First-principles data

pre-perovskite PbTiO3
functional: r2SCANh
formation energy from the elements: -2.55 eV per atom
measured: PbTiO3 (P4mm): formation enthalpy -1191 kJ/mol, or -2.468 eV/atom (single crystal, 298 K, Knudsen effusion mass spectrometry with DSC heat capacities)

tetragonal Cu3 H4 Li1 (I-42m)
functional: an optimally tuned hybrid (PBE-based, with a spin-orbit correction)
calculated lowest direct band gap minus fundamental band gap from the optimally tuned hybrid: 0.91 eV

AcInGa (P63mc), spin-orbit: if heavy
functional: Ziman's formula (on r2SCAN's electron-phonon coupling, with PBEsol's spin-orbit correction)
phonon-limited TCR at 300 K (r2SCAN, including any SOC correction): 0.341 % per K

orthorhombic Ce1 Cu1 Rb1 Se3 (Cmcm)
functional: r2SCAN+rVV10
G-modulus: 19 GPa
tensile modulus: 48 GPa

hexagonal Co1 H6 Mg2 (P63mc)
functional: r²SCAN
width of the transparency window above the lowest plasmon: 0.00 eV
width of the photon-energy range with indefinite permittivity: 0.15 eV
chroma C*: 30
CIELAB lightness: 57
CIE a*: 16
CIELAB b*: 25

orthorhombic Ni4B3
functional: r²SCAN
volume: 8.2 Å³ per atom
measured: volume 8.36 Å³/atom (diffraction)

monoclinic N6 Sc5 Zr1 (C2/m)
functional: r²SCAN
electrical resistivity at 300 K: 11.5 μΩ·cm

rhombohedral B2 Lu1 O6 V1 (R-3)
functional: r2SCAN+U
remark: the magnetic order is undecided
magnetic moment: 0.20 μB/atom

triclinic Mg4 N4 Zr1 (P-1)
functional: HSE
calculated bandgap: 2.41 eV

hexagonal Co1 Mo1 N2 (P63/mmc), double counting: following, bands: r2scan, kelvin: 600
functional: r2SCAN+DMFT at 600 K
remark: with mostly assumed scattering
S²σ (paramagnetic, DMFT, T = 600 K): 0.0 μW/(cm K²)
paramagnetic DMFT electronic thermal conductivity at 600 K: 10.1 W/mK

cubic Al8 Cu3 Pd1 (Pm-3m)
functional: r²SCAN
formation energy from the elements: -0.32 eV per atom

chalcopyrite ZnSiAs2
functional: r2SCAN+rVV10 with independent particles and HSE06's gap
spread of the absorption onset energy E_onset between polarisations: 0.13 eV
ion-clamped dielectric constant within the independent-particle approximation (IPA): 10.36
theoretical maximum solar cell efficiency for a film 500 nm thick: 13.1 %
α(589 nm): 0.10 per μm
measured: electronic permittivity 10.308 (in the basal plane)

GeTe (R-3m)
functional: r2SCAN+rVV10
mass density: 5.84 g cm⁻³
cohesion energy: 3.35 eV per atom
density of states at the Fermi level: 0.034 per eV per atom
measured: GeTe (R3m): density 6.14 g/cm³, cohesive energy 589 kJ/mol, or 3.05 eV per atom (heats of formation)

monoclinic Cs1 Ga1 O1 Rb2 S2 (P21/c)
functional: r²SCAN
formation energy from the elements: -1.50 eV per atom

orthorhombic Ca1 O6 Sc4 (Cmcm)
functional: r2SCAN, from the optical spectrum
ħω_p (Drude): 2.92 eV

tetragonal Ni2 Sn1 Ti2 (P42/mnm), (110) surface, spin-paired calculation
functional: r²SCAN
E_surf: 1.97 J m⁻²

rhombohedral Mg1 Te1 (R-3m)
functional: r2SCAN+rVV10
mass density: 4.85 g cm⁻³
cohesion energy: 3.16 eV per atom
measured: Mg1 Te1 (phase not stated): cohesive energy 132 kcal/mol (four-coordinate structure); Mg1 Te1 (wurtzite, P63mc): density 3.85 g/cm³

rhombohedral S1 Sn1 (R3m)
functional: r2SCAN+rVV10
magnetic moment: 0.00 μB/atom

Sr3Hg3Sb4 (I-43d), temperature: 300
functional: r²SCAN
κ_ph ∥ c (300 K, BTE, r2SCAN): 0.43 W/mK

cubic Ru4 Si3 Zn1 (Im-3m)
functional: r²SCAN
formation energy from the elements: -0.51 eV per atom

PbBeBr4 (I41/amd)
functional: r2SCAN+rVV10
volume: 30.2 Å³ per atom

half-Heusler ZrNiSn (F-43m)
functional: r²SCAN
calculated smallest direct gap: 1.16 eV
measured: smallest direct gap 1.0 eV (half-Heusler, single crystal, optical reflectivity with Kramers-Kronig analysis)

chalcopyrite CuGaTe2 (I-42d)
functional: r2SCAN+rVV10
r2SCAN-BTE phonon thermal conductivity at 300 K, maximised over all directions: 13.16 W/mK

N-melilite (Y2Si3O3N4)
functional: HSE06, on the structure from r2SCAN
optical dielectric constant ε_∞ calculated with HSE06: 4.01

CuTeBr (P4122)
functional: HSE
calculated bandgap: 1.67 eV
measured: CuTeBr (I41/amd): optical gap 1.4 eV (single crystal, 298 K, spectral reflectance)

rhombohedral Ag2 Co1 I1 O6 (R-3), temperature: 300
functional: Boltzmann equation in PET-MAD, on a structure that the potential relaxed and DFT didn't
fractional contribution of the wave-like channel to κ_ph at T = 300 K from the BTE using a machine-learning potential (MLP): 20.00 %
proportion of heat-carrying phonon scattering due to 4-phonon interactions at 300 K (Peierls-Boltzmann equation, machine-learning force field): 13.0 %
mean free path above which phonons carry half of the heat at 300 K (Boltzmann transport, machine-learned potential): 13.5 nm
MLIP lattice thermal conductivity in the a direction at 300 K from the phonon BTE: 2.46 W/mK
MLIP-based phonon thermal conductivity in the b direction at 300 K from Boltzmann transport theory: 2.46 W/mK
κ_L along c at 300 K (MLIP-BTE): 2.77 W/mK

wurtzite CdSe (P63mc)
functional: HSE
calculated smallest direct gap: 1.53 eV
mass density: 5.48 g cm⁻³
energy relative to the most stable decomposition products: -432 meV/atom
measured: band gap 1.7 eV (bulk), density 5684 kg/m³ (hexagonal, single crystal, 298 K)

inverse trirutile Cr2WO6
functional: PBEsol+U
remark: without LO-TO splitting
highest-frequency Γ mode without LO–TO splitting: 843 cm⁻¹

orthorhombic Be1 Ta4 Te4 (Pbam)
functional: r2SCAN, from the Fermi surface
average unscreened plasma frequency: 2.11 eV

monoclinic Be1 Cu1 F4 (P21/c)
functional: r2SCAN+U+rVV10
G-modulus: 27 GPa
tensile modulus: 68 GPa

IrMoO4 (Cmmm)
functional: r2SCAN+U
highest magnetic moment on any atom: 1.09 μB
μ_0M: 0.19 T
spin polarization ratio at the Fermi energy (absolute value): 39 %
energy advantage of parallel spin alignment over the best alternative arrangement: 21 meV per magnetic atom

hexagonal K1 Nb1 Te2 (P63/mmc)
functional: r²SCAN
mass density: 5.65 g cm⁻³
energy relative to the most stable decomposition products: 72 meV/atom
cohesion energy: 3.73 eV per atom